First-principles data

r²SCANh predicts that Mn2Mo3O8 [P63mc] has a computed band gap of 2.14 eV.
r²SCAN predicts that CrF3 [R-3c] has a cohesive energy of 4.64 eV per atom. Experimentally, it has a cohesive energy of 4.35 eV per atom (heats of formation).
HSE06 gives RbBO2 [R-3c] a computed band gap of 5.57 eV.
PBE0 gives HgCr₂S₄ [Fd3̄m] a lattice constant a of 10.283 Å. When HgCr2S4 (Fd-3m) is measured, a = 10.256 Å (normal cubic spinel, 300 K, powder XRD).
revPBE gives Rh₂Si [Pnma] a net magnetic moment of 0.00 μB per atom.
vdW-DF3-opt2 predicts that zinc-blende BP has a lattice constant a of 4.537 Å. In experiments on BP (F-43m), a = 4.54 Å (300 K).
B3LYP predicts that hexagonal MgB₂ has a Debye temperature of 1038 K. Measurements on it find a Debye temperature of 1050 K (fitted between 20 and 50 K, from the heat capacity's T³ term, on a powder).
vdW-DF-cx predicts that euclase (BeAlSiO₄(OH)) has a volume of 8.8 Å³ per atom. As measured, it has a volume of 8.67 Å³/atom (diffraction).